Computed values

OsGa2 (Fddd)
functional: hybrid DFT (HSE06)
volume: 14 Å³/atom

TiAlO3 (Pnma)
functional: MACE-MPA-0 (machine-learned potential)
remark: without LO-TO splitting
highest zone-center phonon frequency: 715 cm-1

CdZnSSe (P63mc), +2% biaxial strain in the (10-10) plane, other dimensions held
functional: r2SCAN0
calculated band gap: 2.9 eV
experimental value: Cd0.5Zn0.5S0.5Se0.5 (wurtzite, P63mc): band gap = 2.45 eV (film, 300 K, optical transmission)

InGeTe2 (P4/mmm)
functional: DFT-PBEsol
density of states within about 0.4 eV of the Fermi level: 0.415 states/eV per atom
energy relative to the R-3m order: 13.11 meV/atom

MnLi3Zn4 (P4/mmm), in the unit cell of MnAg3Zn4
functional: PBEsol+DMFT
largest lasting moment of a d shell in the paramagnet: 2.860 μB
largest instantaneous moment of a d shell: 3.143 μB

Cs2LiCoF6 (P-3m1)
functional: AM05
net magnetic moment: 0.4 μB/atom

Ba2AuCuAs2 (P-6m2), at a pressure of 4 GPa
functional: DFT (LDA)
calculated band gap: 0.0 eV

Ni4Au3In3 (P2/m)
functional: MS1
formation energy: -0.1 eV/atom

CoNiSi (Pnma)
functional: DFT (r2SCAN)
density of states within about 0.4 eV of the Fermi level: 0.769 states/eV per atom

thallium(I) nitrite (TlNO2) (P3121), +2.4% biaxial strain in (0001), no Poisson relaxation
functional: optB88-vdW
mean electron effective mass: 1.16 m_e

HfMgTi2P2 (I4mm)
functional: SevenNet-0 (machine-learned potential)
remark: without LO-TO splitting
highest zone-center phonon frequency: 325 cm-1

Cu2HgSiSSe3 (Cm)
functional: PET-OMat-S (machine-learned potential)
volume: 22 Å³/atom